Calculated properties

At the r2SCAN+D4 level, epsilon-InSe (P-6m2) shows an atomic volume of 29.8 A^3/atom.
According to PET-OMAD-S (machine-learned potential), orthorhombic CdLiO4P (Pnma, No. 62) (-2.25% strain applied along the [100] axis) has an atomic volume of 11.5 A^3/atom. Experiment gives unstrained CdLiO4P (Pna21) a volume of 11.54 Å³/atom (diffraction).
At the PW91 level, tetragonal GaNbO6Sr2 (P4/mmm, No. 123) shows an atomic volume of 13.0 A^3/atom.
According to PET-OMAD-S (machine-learned potential), hexagonal Ge3Ti5 (P6_3/mcm, No. 193) (-1% strain applied along the [1-100] axis) has an atomic volume of 15.6 A^3/atom. In the lab, unstrained Ge3Ti5 (P63/mcm) shows a volume of 16.06 Å³/atom (diffraction).
According to PET-OMAD-S (machine-learned potential), tetragonal BiNbO6Sr2 (P4/mmm, No. 123) (20 GPa) has an atomic volume of 13.1 A^3/atom.
At the PET-OMat-S+D3(BJ) (machine-learned potential) level, trigonal Cd2MgSeTe2 (P3m1, No. 156) shows an atomic volume of 31.9 A^3/atom.
According to DFT (PBE), Sr2TiRuO6 (P4/mmm) (-0.75% biaxial strain in the (001) plane) has an atomic volume of 12.1 A^3/atom.
At the MACE-MPA-0 (machine-learned potential) level, In2MnSnTe4 (I-42m) (-1.6% biaxial strain in the (001) plane) shows an atomic volume of 32.0 A^3/atom.
At the CHGNet 0.3.0+D3(BJ) (machine-learned potential) level, Ga2PSb (P-4m2) (remark: doubtful: it relaxed to a cell whose proportions differ from the given one's by over 8%) shows an atomic volume of 23.7 A^3/atom.
At the PET-OMat-S (machine-learned potential) level, PtAgNiAl (Pmmm) shows an atomic volume of 14.3 A^3/atom.
At the optB86b-vdW level, Ru (ruthenium) shows an atomic volume of 13.5 A^3/atom. Measurements on it find a volume of 13.55 Å³/atom (diffraction).
At the GFN1-xTB (tight binding) level, Pb3HgTe4 (R-3m) shows an atomic volume of 29.4 A^3/atom.
At the MACE-MPA-0+D3(BJ) (machine-learned potential) level, hexagonal Na2Te (sodium telluride) (P6_3/mmc, No. 194) (0.5 GPa) shows an atomic volume of 25.4 A^3/atom. Experimentally, Na2Te (Fm-3m) at ambient pressure has a volume of 32.42 Å³/atom (diffraction).
According to DFT-LDA, 1T-PtSe2 (P-3m1) (+3% biaxial strain in the (0001) plane) has an atomic volume of 19.6 A^3/atom. Experimentally, unstrained PtSe2 (P-3m1) has a volume of 20.18 Å³/atom (diffraction).
According to DFT (PBEsol), tetragonal AlO6Pb2Ta (P4/mmm, No. 123) has an atomic volume of 12.2 A^3/atom.
At the DFT (PBEsol) level, orthorhombic Cu3Ni (Pmm2, No. 25) shows an atomic volume of 11.1 A^3/atom.
According to DFT (PBE), tetragonal Ag4CdLa2Tl (P4/mmm, No. 123) has an atomic volume of 24.2 A^3/atom.
At the PET-OMAD-S (machine-learned potential) level, zinc-blende gallium bismuthide (-0.5% strain applied along the [110] axis) shows an atomic volume of 31.6 A^3/atom.
At the PBE+U level, Gd5Al2Sb6 (Pbam) shows an atomic volume of 28.3 A^3/atom.
At the r2SCAN meta-GGA level, cubic BeCu2 (Fd-3m, No. 227) shows an atomic volume of 11.8 A^3/atom.
At the PBE+D3(BJ) level, trigonal In8S3Se4Te (P3m1, No. 156) (-2% strain applied along the [1-100] axis) shows an atomic volume of 28.7 A^3/atom.
According to PBE+D3(BJ), SnSiO4 (P2) (+1.6% biaxial strain in the (100) plane) has an atomic volume of 14.1 A^3/atom.
According to r2SCAN meta-GGA, hexagonal Al3C5Zr3 (P6_3/mmc, No. 194) (+2% strain applied along the [0001] axis) has an atomic volume of 12.4 A^3/atom.
According to DFT-LDA, monoclinic Ge4SSe3 (Pm, No. 6) (+2.4% strain applied along the [100] axis) has an atomic volume of 21.0 A^3/atom.
According to SCAN, trigonal S3SeZn4 (P3m1, No. 156) (remark: doubtful: the cell isn't fully relaxed) has an atomic volume of 20.1 A^3/atom.
According to r2SCAN meta-GGA, Ca2PbO4 (Pbam) has an atomic volume of 13.9 A^3/atom. Experiment gives it a volume of 13.73 Å³/atom (diffraction).
According to r2SCAN meta-GGA, M'-yttrium tantalate has an atomic volume of 12.3 A^3/atom. In the lab, it shows a volume of 12.25 Å³/atom (diffraction).
At the rev-vdW-DF2 level, HfO2 (P-3m1) shows an atomic volume of 13.7 A^3/atom. In the lab, HfO2 (P21/c) shows a volume of 11.53 Å³/atom (diffraction).
At the DFT (PBE) level, hexagonal Ni2In (P63/mmc) (at 6 GPa) shows an atomic volume of 13.6 A^3/atom. Experimentally, Ni2In (P63/mmc) at ambient pressure has a volume of 13.56 Å³/atom (diffraction).
At the DFT (PBEsol) level, hexagonal P8Si3Zr3 (P-6, No. 174) shows an atomic volume of 18.7 A^3/atom.
At the DFT (PBEsol) level, monoclinic AlBGa2P4 (Pm, No. 6) ((001) plane strained biaxially by -1.5%) shows an atomic volume of 17.4 A^3/atom.
According to DFT-LDA, hexagonal InN (indium nitride) (P6_3/mmc, No. 194) has an atomic volume of 12.8 A^3/atom. Experiment gives InN (P63mc) a volume of 15.39 Å³/atom (diffraction).